Computed values

HSE06 hybrid DFT run on copper metasilicate (space group #51), Sn replacing Si, 25% Sn substitution (remark: not the ground state) finished: calculated largest energy gap near the Fermi level = 3.461 eV, calculated occupied-unoccupied gap = 3.461 eV, net magnetic moment of the simulation cell (spin only) = 4 μ_B, highest spin magnetic moment among all atomic sites = 0.748 μ_B; vs lab value: undoped CuSiO3 (dehydrated dioptase, R-3): band gap 3.52 eV (powder, 300 K, UV-VIS reflectance)
vdW-DF2 run on Fe4CoAl2 intermetallic (space group #166), (0001)-oriented surface, slab thickness = 11.5 Å finished: work function φ = 4.71 eV
HSE06 hybrid DFT run on titanium cobalt nickel silicide Ti2CoNiSi2 (space group #26), (010)-oriented surface, slab thickness = 6.9 Å (remark: doubtful: it includes the strain energy of another functional's geometry) finished: γ_surf = 2.77 J m-2
r2SCAN meta-GGA run on MgAg3Zn3 intermetallic, film with its surfaces parallel to the (0001) planes, ~9 Å thick, indexed on the ordered crystal's axes finished: electronic DOS in a window of about ±0.2 eV centered on the Fermi energy = 0.361 states/eV per atom
r2SCAN meta-GGA run on TiFe4Zn (space group F-43m), Ag substituting for Zn, 1 in 4 (remark: doubtful) finished: electronic DOS in a window of about ±0.4 eV centered on the Fermi energy = 0.711 states/eV per atom, spin polarization near the Fermi level = -46.65 %, net magnetic moment of the simulation cell (spin only) = 31.61 μ_B, highest spin magnetic moment among all atomic sites = 2.547 μ_B
HSE06+D3(BJ) run on AsSCl (space group #156) finished: electron effective mass m* = 0.45 m0
HSE06 hybrid DFT run on Co2B2O5 (space group P-1), F substituting for O (site 5 of 5), 1 in 20 finished: cell length a = 3.220 Å, lattice parameter b = 6.163 Å, unit-cell parameter c = 9.285 Å, mean nearest-neighbor distance dNN of the dopant site = 1.382 Å, lattice volume change on a per-atom basis = 1.732 %
HSE06 hybrid DFT run on Ba2CN2I2 (space group #12), (010)-oriented surface, slab thickness = 7.1 Å finished: calculated lowest direct band-gap energy E_dir = 4.064 eV
r2SCAN meta-GGA run on CaFePN (space group #129), Na replacing Ca, 1-in-8 replacement finished: substitution energy = 2.26 eV
r2SCAN+SOC run on barium palladium tin antimonide Ba2Pd4SnSb3 (space group #115) finished: electronic DOS in a window of about ±0.4 eV centered on the Fermi energy = 0.502 states/eV per atom
r2SCAN+D4 run on BaMg6AgAu3 intermetallic (space group #38) (remark: doubtful: it includes the strain energy of another functional's geometry) finished: E_f = -0.47 eV atom⁻¹
r2SCAN-L run on Na3BrI2 (space group #139), (110)-oriented surface, slab thickness = 15.7 Å finished: ionisation energy = 6.12 eV